[r2SCAN+D3(BJ)] H4ScNF4 in I4/mcm, pressurized to 6 GPa (remark: doubtful): hole effective mass (harmonic mean over directions) = 1.412 m_0
[PBE+D3(BJ)] InGa3Se3S in P3m1, uniaxial [1-100] strain of +1.5%: atomic volume = 25.0 Å³ per atom
[PBE] InGa2P3 in P6_3mc, same cell size and shape as InGa2As3: bulk modulus = 35 GPa
[PBE] CoAgZn2 in P4/mmm, -1% biaxial strain in the (001) plane: lattice parameter a = 2.836 Å, c = 6.942 Å, ρ_calc = 8.852 g cm⁻³, average nearest-neighbor distance ⟨dNN⟩ = 2.577 Å, shortest Zn–X distance (X in the first shell) = 2.495 Å, largest Zn–ligand distance in the first coordination shell = 2.969 Å
[PBE] ZrPtSi2 in Pmma: atomic volume = 16.7 Å³ per atom
[LDA (VWN)] LaCuOSe in P4/nmm, -1.5% biaxial (110) strain at constant perpendicular cell length: effective mass of electrons = 0.55 m_0
[MACE-MPA-0 (machine-learned potential)] NbZrCN in P4/mmm, uniaxial [100] strain of -0.5%: strain energy per atom = 0.335 meV atom⁻¹, σ_uniaxial (tensile > 0) = -1.828 GPa
[PW91] Cs4NbPtF12 in P-3m1 (remark: doubtful: it includes the strain energy of another functional's geometry): ΔEf = -2.80 eV per atom
[PBE+D3(BJ)] hcp Cu, biaxially strained by +0.8% in the (0001) plane: calculated VBM–CBM gap = 0.00 eV [measured: unstrained Cu (Fm-3m): band gap = 0 eV (a metal, no gap)]
[MACE-MPA-0 (machine-learned potential)] Ga7AlN2P6 in R3m: atomic volume = 18.3 Å³ per atom
[rigid-ion Morse (force field)] cubic BaTiO3, +2.4% [001]/[110] shear strain: strain energy per atom = 3.009 meV atom⁻¹, shear stress component = 3.133 GPa
[r²SCAN] B2NP in P3m1: hole effective mass (harmonic mean over directions) = 0.313 m_0
[PBEsol] In2SeS, sheet (remark: without LO-TO splitting): highest optical phonon frequency at Γ = 274 cm^-1
[GFN1-xTB (tight binding)] anatase TiO2 in I4_1/amd (remark: without LO-TO splitting): highest optical phonon frequency at Γ = 536 cm^-1 [measured: highest zone-centre phonon = 639 cm⁻¹ (anatase, powder, Raman)]
[PBEsol] CuAu-ordered Ga2AsSb in P-4m2, +1.2% biaxial strain in the (001) plane: atomic volume = 26.1 Å³ per atom
[PBEsol] InAlPAs in Pm, same cell size and shape as InGaPAs: average nearest-neighbor distance ⟨dNN⟩ = 2.445 Å, average distance from the Al site to its 4 nearest neighbors = 2.428 Å
[r2SCAN+D3(BJ)-ATM] YSi2TaO8 in I-4m2: ΔEf = -3.25 eV per atom
[PBE] YTaO4 in P-4m2 (remark: doubtful): effective mass of electrons = 0.70 m_0
[PBE] LaTi2NbO7 in Cmcm, same cell size and shape as LaY2NbO7 (remark: doubtful): DOS within ~0.4 eV of EF = 0.505 states/eV per atom, spin polarisation of the electronic states near the Fermi level = 67.60 %
[PBE0@PBE] BaSrHf2O6 in Fm-3m: calculated VBM–CBM gap = 6.17 eV
[r²SCAN] WZrS4 in P-3m1: DOS within ~0.4 eV of EF = 0.123 states/eV per atom
[HSE06@PBE] wurtzite ZnSe in P63mc, -0.5% uniaxial strain along [0001]: calculated VBM–CBM gap = 2.46 eV [measured: unstrained ZnSe (wurtzite, P63mc): band gap = 2.8 eV (0 K, direct)]
[r2SCAN+D3(BJ)] TaWS2Te2 in P-6m2: ΔEf = -0.66 eV per atom
[PBEsol] B11 ZrAg in P4/nmm (remark: without LO-TO splitting): highest optical phonon frequency at Γ = 213 cm^-1